Formula, Space group, Case, Method, Remark, Result, measured
monoclinic UCaBa2O6, "P21/c, No. 14", "neutral barium on the uranium site, 40-atom host supercell", HLE16, -, total magnetic moment per cell 3.997 μB; max. atomic spin moment ms 0.562 μB, -
ScZrZn2, P4/mmm, "(110) surface, 11.5 Å film", SCAN+rVV10, doubtful: it includes the strain energy of another functional's geometry, surface energy 1.72 J/m², -
tetragonal gadolinium molybdate, "P-421m, No. 113", "nitrogen on the oxygen site (site 3 of 4), 1 out of 24", PBEsol, -, cell length a 7.416 Å; c-axis length 10.67 Å; mean separation between the doped site and its nearest neighbour (NN) 1.805 Å; volume change per atom 0.434 %, -
CaZrIr2, P4/mmm, -, r2SCAN+SOC, -, volume 18.8 Å³ per atom, -
tetragonal PdSrF4, "I4/mcm, No. 140", "potassium on the strontium site, 1 out of 4", PBEsol, -, total magnetic moment per cell 1 μB; max. atomic spin moment ms 0.165 μB, -
monoclinic Sn2Ni3Cu2, "Cm, No. 8", "(010) slab, slab thickness = 5.8 Å", r2SCAN, -, surface energy 1.17 J/m², -
TlHF2, -, "(100) film, about 9 Å thick (on the ordered crystal's own axes), with Cl for the outermost F", HSE06, -, calculated VBM–CBM gap 3.65 eV, -
Al2PAs, Pca21, "(100) surface, 6.8 Å film", LDA, -, ionisation energy 5.85 eV, -
hexagonal CuAg3, "P63/mmc, No. 194", "(0001) slab, slab thickness = 9.1 Å", r2SCAN, -, "near-Fermi-level density of states (DOS, window half-width ≈ 0.2 eV) 0.193 states/eV per atom", -
LuAgTe2, P-421m, "(001) surface, 9.2 Å film", r2SCAN, -, electron affinity χ 3.44 eV, -
trigonal PtCo, "P-3m1, No. 164", "(10-10) slab, slab thickness = 9.2 Å", HSE06, "doubtful: the cells may differ in a second way, such as a distortion that only some of them made, so their differences needn't come from the stated change", magnetic moment 1.22 μB per atom, -
SrPt2Cd4, P42/mnm, -, r2SCAN, "doubtful: the k-mesh, or the interpolation on it, may be too coarse", cell length a 8.326 Å; c-axis length 4.439 Å, "a = 8.235, c = 4.482 Å (293 K, diffraction)"
Ag2Cu3, R-3m, "(0001) surface, 10.7 Å film", PBEsol, -, surface energy 0.93 J/m², -
orthorhombic Bi2Ti, "Fddd, No. 70", "(100) slab, slab thickness = 7.2 Å", rev-vdW-DF2, -, E_vac − EF 4.35 eV, -
D024 Pt3Ti, -, -, r2SCAN+D3(BJ)-ATM, "doubtful: the average over energy may be far from the value at the Fermi level itself, and can even change the other way", "near-Fermi-level density of states (DOS, window half-width ≈ 0.4 eV) 0.501 states/eV per atom", -
hexagonal AlYMg, "P-62m, No. 189", "(10-10) slab, slab thickness = 6.3 Å", HSE06, -, E_vac − EF 2.84 eV, -